Computed values

Re4Si7 (Cm) (on the r2SCAN structure) was studied in mTASK, where its calculated direct gap Eg^dir equals 0.38 eV. Experiment gives ReSi1.75 (alloy, triclinic, P1) a smallest direct gap of 0.36 eV (298 K, optical measurements).

LaCoGe3 (I4mm) was studied in r2SCAN, where its atomic volume equals 18.6 Å³ per atom. As measured, it has a volume of 18.67 Å³/atom (diffraction).

Within PBEsol, FeCaSi2O6 (C2/c) is found to have a net spin moment of 0.40 μB/atom.

Within PBEsol, In2MgS4 (Imma) (remark: in the model cell's axes, which needn't be the real crystal's) is found to have an elastic constant C11 of 122 GPa, an elastic constant C12 of 38.5 GPa, an elastic constant C13 of 62.5 GPa, an elastic constant C33 of 91.9 GPa, an elastic constant C44 of 37.8 GPa and an elastic constant C66 of 14.6 GPa.

CrSc3O6 (R-3) was studied in r2SCAN+U, where its local spin moment on Cr equals 2.46 μ_B.

PbLi2GeS4 (I-42m) was studied in optB86b-vdW, where its enthalpy of formation equals -0.88 eV atom⁻¹.

Within revPBE+D3, VCuLiO4 (Imma) is found to have an enthalpy of formation of -1.71 eV atom⁻¹.

MnCu6La4S10 (P-1) was studied in BLYP, where its calculated energy band gap equals 1.22 eV.

antifluorite Li2S (Fm-3m) was studied in LAK, where its a-axis lattice constant equals 5.691 angstrom. In experiments on it, a = 5.708 Å (antifluorite).

Within PBE, SnCs2I6 (Fm-3m) is found to have an atomic volume of 48.5 Å³ per atom. In experiments on it, the volume is 43.67 Å³/atom (293 K, diffraction).

Within r2SCAN+rVV10, NiYGe3 (Cmmm) is found to have an enthalpy of formation of -0.63 eV atom⁻¹.

Within vdW-DF-cx, Ag2GeS3 (Cmc2_1) is found to have an a-axis lattice constant of 11.599 angstrom, a cell length b of 6.985 angstrom and a cell length c of 6.463 angstrom. In experiments on it, a = 11.791, b = 7.079, c = 6.344 Å (diffraction, on the paper's own axes).